DFT results

GGA-PBEsol run on In2Ga2As3Sb in Cm, (010) slab, thickness t = 6.3 Å finished: surface energy = 0.56 J/m2
DFT-LDA run on magnesium metagermanate ilmenite, (11-20) slab, thickness t = 4.9 Å finished: mean distance to the nearest neighbour = 1.856 Å, distance between the film's outermost nuclei = 4.214 Å, shortest distance between two atoms = 1.792 Å
vdW-DF run on ilmenite lithium niobate, (0001) slab, thickness t = 9.2 Å (remark: doubtful: it includes the strain energy of another functional's geometry) finished: surface energy = 0.51 J/m2
DFT-LDA run on ZrScBC2 in Cmcm finished: density of states within about 0.4 eV of the Fermi level = 0.234 states/eV per atom
PBE+D3 run on Cd3HgSe2S2 in Pm (remark: doubtful: it includes the strain energy of another functional's geometry) finished: energy of mixing from Cd3HgSe4 and Cd3HgS4 in the Pm structure = 2.095 meV/atom
r2SCAN+SOC run on Au4PbGe in I-4m2 finished: volume = 20.5 Å³/atom
PBE+D3(BJ) run on Bi2Se2S in P2/m finished: formation energy = -0.41 eV/atom
SevenNet-0 (machine-learned potential) run on rhombohedral BiAlO3 in R3c, (11-20) surface, 10.8 Å film finished: surface energy = 1.02 J/m2
DFT-LDA run on Cu2Ag4GaSn in Amm2 (remark: doubtful: it includes the strain energy of another functional's geometry) finished: energy of mixing from Cu6GaSn and Ag6GaSn in the P-6m2 structure = 53.18 meV/atom
DFT-LDA run on MgZnSn2O6 in R3, neutral vacancy on the Sn sublattice (site 1 of 2), 40-atom supercell, referenced to the pure elements (remark: doubtful: it includes the strain energy of another functional's geometry) finished: formation energy = 10.66 eV
GGA-PBEsol run on TiCuAl4 in Cmmm finished: density of states within about 0.4 eV of the Fermi level = 0.467 states/eV per atom
r²SCAN run on AlGa2As3 in Cmc21, (010) slab, thickness t = 3.5 Å finished: ionization potential = 5.66 eV
GGA-PBEsol run on PbSnTe2 in R-3m finished: volume = 32.3 Å³/atom
AM05 run on GeSi2O6 in C2 finished: computed widest gap near the Fermi level = 4.473 eV, computed gap between filled and empty levels = 4.473 eV
PBEsol+D3 run on GaAl6P7 in Cm, neutral vacancy on the P sublattice (site 3 of 7), simulation box of 42 atoms (remark: doubtful: the moment doesn't fit the electron count, so bands are partly filled on this k-mesh) finished: net spin moment of the cell = 0.667 μB, largest spin moment on one atom = 0.042 μB
r²SCAN run on C (carbon) in Fmmm, free-standing 2D crystal, 5 ML finished: work function = 4.30 eV [lab value: C (P63/mmc): work function = 4.8 eV (film, 7 layers, Kelvin probe force microscopy in ultra-high vacuum)]
HSE run on cubic spinel germanium nitride finished: computed widest gap near the Fermi level = 3.237 eV, computed gap between filled and empty levels = 3.237 eV
PET-OMat-S (machine-learned potential) run on ZnCd2Hg3S3Te3 in Cm, neutral Te antisite on the Hg site (site 1 of 2), 36-atom supercell, referenced to the pure elements finished: formation energy = 1.35 eV
GGA-PBEsol run on half-Heusler titanium nickel tin in F-43m finished: volume = 16.8 Å³/atom [lab value: volume = 17.47 Å³/atom (diffraction)]
GGA-PBEsol run on four-layer hexagonal barium ruthenate finished: lattice constant a = 5.703 Å, lattice constant c = 9.455 Å [lab value: a = 5.729, c = 9.5 Å (4H)]
PET-OMat-S (machine-learned potential) run on MnNiZn2 in P4/mmm finished: elastic constant C44 = 100.9 GPa
r²SCAN run on ZrNb3C4 in R-3m, (11-20) slab, thickness t = 6.4 Å finished: computed band gap = 0.00 eV
PBE+D3(BJ) run on In3P2As in I-4m2, (100) slab, thickness t = 6.4 Å finished: computed smallest direct gap = 0.993 eV
PBE+D3(BJ) run on dhcp Al in P63/mmc, (10-10) surface, 9.9 Å film finished: work function = 4.07 eV [lab value: Al (fcc, Fm-3m): work function = 4.3 eV]